Simulation summary

Crystal & Space group & System & Method & Remark & Calculated electronic band gap [eV] & measured \\
\hline
LuYCe2O6 & P3m1, #156 & - & DFT-PBEsol & doubtful: the gap is so narrow that the bands may be crossed or inverted & 0.04 & - \\
Cs2SnBr3I3 & Fmm2 & +0.75% biaxial strain in the (001) plane & DFT-PBE & - & 0.58 & unstrained Cs2SnBr3I3 (cubic, Fm-3m): band gap = 1.43 eV \\
Nb2TiN3 & P-3m1, #164 & - & rSCAN & - & 0.00 & - \\
GaAlN2 & P3m1 & - & HSE06@PBE & - & 4.08 & - \\
Ga2In2SSe3 & P3m1, #156 & +2% (0001) biaxial strain, out-of-plane dimension fixed & DFT-PBEsol & - & 0.35 & - \\
AlGa3O6 & Cm, #8 & (001) plane strained biaxially by +0.8% & DFT-PBEsol & - & 2.62 & Al0.5Ga1.5O3 (alloy, monoclinic beta, C2/m): band gap = 5.15 eV (film, XPS energy loss onset) \\
cubic perovskite KNiF3 & Pm-3m & +2.4% uniaxial strain along [110] & DFT-PBE & doubtful & 1.27 & unstrained KNiF3 (cubic perovskite, Pm-3m): band gap = 6.2 eV (approximate value) \\
In2PAs & P-4m2, #115 & - & revTPSS & - & 0.20 & - \\
cubic perovskite sodium metatantalate & - & - & DFT-PBE & - & 2.27 & NaTaO3 (perovskite, Pnma): band gap = 4.0 eV (powder, solid-state synthesis at 850 °C) \\
Cr2Br5 & C2/c, #15 & - & WC & - & 0.16 & - \\
wurtzite zinc monoselenide & P6_3mc, #186 & - & hybrid DFT (HSE06) & - & 2.54 & band gap = 2.8 eV (wurtzite, 0 K, direct) \\
half-Heusler titanium cobalt antimonide & F-43m, #216 & under 2 GPa pressure & DFT (r2SCAN) & - & 1.22 & - \\
Ti2GeSiO8 & C2/m & on the lattice of Sn2GeSiO8 & LAK & - & 1.46 & - \\
alpha-elemental boron & - & +1.2% shear, axes [1-100] and [0001] & GW (G₀W₀@PBE) & - & 1.90 & unstrained B (phase not stated): band gap = 1.55 eV (298 K) \\
AlB3N4 & Pm & +2% uniaxial strain along [100], other dimensions held & GFN1-xTB (tight binding) & - & 0.78 & - \\
AlGa2PAs2 & Imm2, #44 & under uniaxial strain of +2.4% in the [001] direction, other dimensions fixed & HSE06@PBE & - & 1.58 & - \\
Al3Pd3Sc2 & P-4m2, #115 & - & DFT (r2SCAN) & - & 0.00 & - \\
Pd5SiSn & R3m, #160 & under 4 GPa pressure & DFT-PBE & - & 0.00 & - \\
Na5PH2 & P4/mmm, #123 & - & PBE+D3(BJ) & - & 0.50 & - \\
AlGa4InN6 & Cm, #8 & - & HSE06@PBE & - & 2.79 & - \\
SnAlTe2 & P4/mmm, #123 & using the InSnTe2 cell parameters & LAK & - & 0.00 & - \\
Ag2TaNbO6 & R3 & - & PW91 & - & 1.86 & - \\
SrHfO3 (strontium hafnium oxide) & Cmcm, #63 & -1% [100] uniaxial strain & DFT-PBE & - & 3.96 & unstrained SrHfO3 (cubic perovskite, Pm-3m): band gap = 6.1 eV \\
2H-tungsten(IV) selenide & - & - & GW (G₀W₀@PBE) & - & 1.23 & band gap = 1.2 eV (2H, bulk, indirect) \\